First-principles data

ZrTi2Pt3Si3 [P3m1], +2% biaxial strain in the (0001) plane, other dimensions held
functional: PBEsol0
theoretical smallest direct gap: 2.832 eV

ordered Mg₀.₂₅Cd₀.₇₅Te [P3m1, no. 156], [1-100] axis strained uniaxially by +1%
functional: TASK
theoretical smallest direct gap: 2.245 eV

GeSiO4 [Cmmm]
functional: CAM-B3LYP
theoretical smallest direct gap: 8.564 eV

K1 O2 Sc1 [P6₃/mmc, no. 194]
functional: HSE06 hybrid DFT
theoretical smallest direct gap: 6.029 eV

Pt1 S6 Sn2 [P-3m1, no. 164]
functional: HSE06 hybrid DFT
theoretical smallest direct gap: 2.376 eV

K2 Na2 O1 Se1 [P4mm, no. 99], +1.6% equibiaxial strain in (100), other strain components zero
functional: r2SCAN meta-GGA
theoretical smallest direct gap: 2.250 eV

Ba1 S4 Tl2 [Cccm, no. 66]
functional: HSE06 hybrid DFT
theoretical smallest direct gap: 2.485 eV
hole mass (harmonic mean over directions): 0.782 m_e

Cs3NbO4 [Imm2]
functional: M06-HF
theoretical smallest direct gap: 10.69 eV

BSi2As [I-42d], -0.75% biaxial strain in the (001) plane
functional: B3PW91
remark: doubtful
theoretical smallest direct gap: 1.093 eV

ordered MgGa₁.₅Al₀.₅O₄ [R3m, no. 160], -0.75% isotropic strain within the (0001) plane
functional: r2SCAN meta-GGA
theoretical smallest direct gap: 4.056 eV

trigonal Se [P3121], +1.12% shear strain between [0001] and [1-100]
functional: HSE06+D3(BJ)
theoretical smallest direct gap: 1.671 eV
energy relative to the unstrained cell: 0.326 meV/atom
shear stress: 0.345 GPa
lab value: unstrained Se (P3221): smallest direct gap 1.95 eV (at an unstated temperature)

Cs1 O8 S2 Y1 [P-3m1, no. 164], keeping the CsScS₂O₈ lattice
functional: RS-DDH
theoretical smallest direct gap: 9.246 eV

ZnAlPSe [R3m]
functional: HSE06 hybrid DFT
theoretical smallest direct gap: 3.067 eV
hole mass (harmonic mean over directions): 0.324 m_e

Ba1 Be1 H1 P1 [P3m1, no. 156]
functional: r2SCAN0
theoretical smallest direct gap: 3.647 eV

Ac1 H6 Rh1 [R-3m, no. 166], -3% isotropic strain within the (0001) plane
functional: TASK
theoretical smallest direct gap: 3.244 eV

La2 Na1 Te4 Tl1 [P2/m, no. 10]
functional: HSE06 hybrid DFT
theoretical smallest direct gap: 1.912 eV

Rb2PbI4 [C2/m]
functional: MN12-SX
theoretical smallest direct gap: 3.421 eV

H1 K1 Rb2 Te1 [P4/mmm, no. 123]
functional: DFT-LDA
theoretical smallest direct gap: 2.491 eV

ordered KSnP₀.₅Sb₀.₅ [P3m1, no. 156]
functional: HSE06 hybrid DFT
theoretical smallest direct gap: 0.539 eV

N [C2/c, no. 15], external pressure of 8 GPa
functional: HISS
theoretical smallest direct gap: 9.935 eV
lab value: N2 (Pa-3): optical gap 8.5 eV (film, 6 K, VUV absorption)

InGa6P7 [R3m]
functional: DSH+SOC
theoretical smallest direct gap: 2.115 eV

zinc blende MgS
functional: HSE06 hybrid DFT
theoretical smallest direct gap: 4.556 eV

Br1 S4 Sb2 Sc1 [C2/m, no. 12]
functional: BEEF-vdW
theoretical smallest direct gap: 1.551 eV

ordered Al₀.₂Sc₀.₄Ga₀.₄N [R-3m, no. 166]
functional: GW (G0W0 from r2SCAN)
theoretical smallest direct gap: 2.753 eV